Simulation summary

Within optB88-vdW, CaZrPt<sub>2</sub> intermetallic (space group P4/mmm, no. 123) is found to have a volume per atom of 21 Å^3/atom.

Within GGA-PBEsol, PbZn3Se2STe (space group Cm) is found to have a volume per atom of 25 Å^3/atom.

Within HSE06 hybrid DFT, the cesium copper carbide CsCuC<sub>2</sub> (space group P4<sub>2</sub>/mmc, no. 131) is found to have a volume per atom of 29 Å^3/atom.

Within CHGNet 0.3.0 (machine-learned potential), L12 TiIr<sub>3</sub> (space group Pm-3m, no. 221) (5 GPa) is found to have a volume per atom of 14 Å^3/atom. When TiIr3 (Pm-3m) at ambient pressure is measured, the volume is 14.36 Å³/atom (diffraction).

In<sub>2</sub>Al<sub>2</sub>GaP<sub>4</sub>As (space group Imm2, no. 44) was studied in r2SCAN meta-GGA, where its volume per atom equals 23 Å^3/atom.

Within PET-OMat-S (machine-learned potential), WFe<sub>2</sub>Ni intermetallic (space group P4/mmm, no. 123) (5 GPa) is found to have a volume per atom of 12 Å^3/atom.

Within HSE06 hybrid DFT, Ca<sub>3</sub>MgCdAl intermetallic (space group I4/mmm, no. 139) is found to have a volume per atom of 28 Å^3/atom.

ordered MgSe<sub>0.25</sub>Te<sub>0.75</sub> (space group R3m, no. 160) (-0.8% equibiaxial strain in (0001)) was studied in r2SCAN meta-GGA, where its volume per atom equals 31 Å^3/atom.

Within GGA-PBEsol, the potassium barium tantalum oxide K<sub>2</sub>BaTa<sub>2</sub>O<sub>7</sub> (space group I4/mmm, no. 139) is found to have a volume per atom of 15 Å^3/atom.

Cs<sub>2</sub>B<sub>2</sub>ZrO<sub>6</sub> (space group R-3m, no. 166) was studied in optB88-vdW (remark: doubtful: it relaxed to a cell whose proportions differ from the given one's by over 8%), where its volume per atom equals 15 Å^3/atom.

Within optB88-vdW, In3GaSe2S2 (space group R3m) (+3% uniaxial strain along [11-20]) is found to have a volume per atom of 28 Å^3/atom.

YNbAl<sub>4</sub> intermetallic (space group F-43m, no. 216) was studied in GGA-PBEsol, where its volume per atom equals 18 Å^3/atom.

Sc3Ru2Au (space group P4/mmm) was studied in HSE06 hybrid DFT, where its volume per atom equals 17 Å^3/atom.

KTlH2F4 (space group I422) was studied in r2SCAN meta-GGA, where its volume per atom equals 14 Å^3/atom.

Within GGA-PBEsol, ScGe<sub>2</sub>TaO<sub>6</sub> (space group Amm2, no. 38) is found to have a volume per atom of 13 Å^3/atom.

Within PET-OMat-S (machine-learned potential), CrRh<sub>4</sub> intermetallic (space group I4/m, no. 87) is found to have a volume per atom of 14 Å^3/atom.

RuAl<sub>2</sub> intermetallic (space group Fddd, no. 70) was studied in MACE-MPA-0 (machine-learned potential), where its volume per atom equals 14 Å^3/atom.

Al<sub>7</sub>NP<sub>6</sub> (space group I-4m2, no. 119) was studied in r²SCAN+rVV10, where its volume per atom equals 19 Å^3/atom.

Mg2Pd3Sn (space group P-3m1) was studied in optB88-vdW, where its volume per atom equals 17 Å^3/atom.

Within HSE06 hybrid DFT, CsKAgSb (space group P21/m) (-3.6% biaxial strain in the (001) plane) is found to have a volume per atom of 38 Å^3/atom.

Within DFT-LDA, the rubidium gold iodide Rb<sub>5</sub>AuI<sub>4</sub> (space group I4/mmm, no. 139) is found to have a volume per atom of 44 Å^3/atom.

Within MACE-MPA-0+D3(BJ) (machine-learned potential), BiAsSe3 (space group R3m) (at 2 GPa) is found to have a volume per atom of 24 Å^3/atom.

Within optPBE-vdW, ordered Sn<sub>0.5</sub>Ge<sub>0.5</sub> (space group P-6m2, no. 187) (-2% axial strain in the [0001] direction) is found to have a volume per atom of 30 Å^3/atom.

Cs2K2OIBr (space group #107) was studied in r²SCAN+D3(BJ)-ATM, where its volume per atom equals 37 Å^3/atom.